Computed values

Crystal  Space group  Functional  Result  observed
TlFeS2 (thallium iron sulfide)  No. 12  DFT (r2SCAN)  DOS effective mass of electrons mde 4.22 m_0; minimum directional electron effective mass 3.09 m_0; heaviest principal electron mass 4.43 m_0; interband spacing to the next-higher band at the electron band edge 0.13 eV; hole DOS mass 3.39 m_0; effective hole mass mh* along the direction of smallest mass 1.16 m_0  -
α-PbO2-type SnO2  No. 60  r²SCAN+rVV10  static εr 11.6  SnO2 (P42/mnm): static permittivity 9 (ceramic)
GaOCl  No. 29  r²SCAN+rVV10  static εr 6.6  -
CsWO3(IO3)  No. 33  hybrid DFT (HSE06)  computed E_gap 4.30 eV  -
Ba-Ir-In compound BaIrIn4  No. 51  DFT (r2SCAN)  volume 25.6 Å³ per atom  volume 25.03 Å³/atom (273 K, diffraction)
Lu2CCl2  No. 166  r²SCAN, of the electrons alone, at long wavelengths  linear birefringence 0.780; optical refractive index 2.550  -
CdCl2-type NiO2  -  r²SCAN+rVV10  volume 9.7 Å³ per atom  -
HfTaTl5Te (hafnium tantalum thallium telluride)  No. 129  r²SCAN+rVV10  ρ_calc 11.82 g/cm^3; energy relative to competing phases 36 meV/atom; atomization energy per atom 3.83 eV/atom; DOS at the Fermi level 0.54 per eV per atom  -
Ba-Ir-In compound BaIrIn2  No. 63  DFT (r2SCAN)  formation energy per atom -0.50 eV/atom  -
CsPSe2  C2/m  hybrid DFT (HSE06)  formation energy per atom -0.65 eV/atom  -
wurtzite MnO  No. 186  DFT (r2SCAN)  me* 0.39 m_0  -
In2Ga4O9 (indium gallium oxide)  No. 12  an optimally tuned hybrid (PBE-based)  tuned short-range Fock exchange fraction α 26.8 %; quadratic spread of the Wannier function used to tune the functional 1.07 Å²  -
RbBr3  R-3m  DFT (r2SCAN)  ρ_calc 3.83 g/cm^3; energy relative to competing phases 35 meV/atom; atomization energy per atom 2.21 eV/atom  -
K4In14Bi9  R3m  r²SCAN+rVV10  min. optical phonon freq. 19 cm⁻¹; ω_max(Γ) without LO-TO splitting 171 cm⁻¹; ν(K) for oscillation in unison with its own images 52 cm⁻¹  -
Sr5Al5Si3H2  No. 160  DFT (r2SCAN)  ω_log (r2SCAN) 15.8 meV; London magnetic penetration depth of the defect-free crystal from r2SCAN 87 nm; r2SCAN superconducting coherence length in the clean limit 393 nm; superconducting gap variation over the Fermi surface (r2SCAN) 127 %; λep⟨(ħω)²⟩ with the r²SCAN functional 280 meV²  -
RbNaSiO3  No. 4  DFT (r2SCAN)  ρ_calc 3.38 g/cm^3; energy relative to competing phases 36 meV/atom; atomization energy per atom 5.00 eV/atom  -